First-principles data

## YCoNi4 [Pmc21], double counting: fixed, kelvin: 600
PBEsol+DMFT at 600 K with a fixed double counting, paramagnetic results
band gap of the paramagnetic state from DMFT: 0.0 eV
DMFT mass enhancement: 2.1
DMFT-calculated electronic heat capacity coefficient per f.u.: 57.7 mJ/(mol K²)
largest long-lived local moment of the paramagnet along a single axis from dynamical mean-field theory: 1.0 Bohr magnetons
maximum DMFT instantaneous local moment √⟨m_z²⟩: 1.62 Bohr magnetons

## GdTlCs2O4 [P21, #4]
DFT-r2SCAN results
remark: the magnetic order is undecided
maximum local magnetic moment: 6.80 Bohr magnetons
spontaneous magnetization: 0.44 T
energy of the lowest non-ferromagnetic order relative to the ferromagnetic state: 0.0 meV per magnetic atom

## ZrFeF6 [Immm, #71]
PBEsol+U+V (U and V by linear response) results
PBEsol+U+V max. site moment: 3.48 Bohr magnetons

## tetragonal V2MnO4 [I41/amd, #141]
r2SCAN+U+rVV10 results
volume: 11.0 Å^3/atom
lab value: V2MnO4 (Fd-3m): volume 11.04 Å³/atom (diffraction)